Computed values

Ca6AuSb2 (P-62m) by DFT (r2SCAN) -> mean atomic volume 30 Å3/atom
trigonal As2 B1 Ga1 (P3m1) by hybrid DFT (HSE06) -> mean atomic volume 18 Å3/atom
cubic F6 K1 Mn1 Rb1 (F-43m) by DFT-PBEsol -> mean atomic volume 16 Å3/atom
orthorhombic Mn2 Ni2 Pd2 Pt1 (Amm2) by DFT (r2SCAN) (remark: not the ground state) -> mean atomic volume 14 Å3/atom
CaSnO3 (R-3) by SevenNet-0 (machine-learned potential) -> mean atomic volume 14 Å3/atom; vs lab value: volume = 13.29 Å³/atom (diffraction)
monoclinic Co3 Rh1 Ru1 (Cm) by DFT (r2SCAN) -> mean atomic volume 12 Å3/atom
triclinic Ga2 Mg3 N8 P2 Zn1 (P1) by hybrid DFT (HSE06) -> mean atomic volume 11 Å3/atom
cubic Ba1 Ca1 O6 Ru1 Sr1 (F-43m) by r2SCAN+D3(BJ) (remark: not the ground state) -> mean atomic volume 14 Å3/atom
tetragonal Mo3 Nb2 Ti1 (P4/mmm) by PET-MAD-S 1.6 (machine-learned potential) -> mean atomic volume 17 Å3/atom
monoclinic Mg3 Se3 Te1 Zn1 (Pm) by DFT-PBEsol -> mean atomic volume 27 Å3/atom
HfZrS6 (Pm) by PET-MAD-S 1.6+D3(BJ) (machine-learned potential) -> mean atomic volume 21 Å3/atom
orthorhombic Cu4 Hf2 Si4 Ti1 (Immm) by DFT-PBEsol -> mean atomic volume 14 Å3/atom
monoclinic Ba1 I2 O6 (C2/c) by DFT (r2SCAN) -> mean atomic volume 19 Å3/atom
KMg3CdP3 (Pmm2) by DFT (r2SCAN) -> mean atomic volume 24 Å3/atom
monoclinic Ag12 Cd1 Mg10 Pb1 (C2/m) by DFT-PBEsol -> mean atomic volume 18 Å3/atom
K3NbO2Se2 (Fmm2) by DFT (r2SCAN) -> mean atomic volume 30 Å3/atom
trigonal Au1 Y3 Zn2 (P-3m1) by DFT-PBEsol -> mean atomic volume 22 Å3/atom
orthorhombic Cd2 Cs1 Li2 Rb1 Te4 (C222) by MS-PBEl -> mean atomic volume 35 Å3/atom
Ti3RhCo4Ir4 (P2/m) by r2SCAN+rVV10 -> mean atomic volume 13 Å3/atom
Pt10SeS7 (P1) by DFT-PBEsol -> mean atomic volume 17 Å3/atom
tetragonal Al1 Zn7 (I4/mmm) by DFT (r2SCAN) -> mean atomic volume 15 Å3/atom
orthorhombic Fr1 H5 Rb4 (Immm) by DFT-PBEsol -> mean atomic volume 27 Å3/atom
orthorhombic Ni1 Pt1 Si2 (Pmn21) by OFR2 -> mean atomic volume 14 Å3/atom
monoclinic Ag5 Au1 Hg1 In1 Mg4 (P2/m) by DFT-PBEsol -> mean atomic volume 18 Å3/atom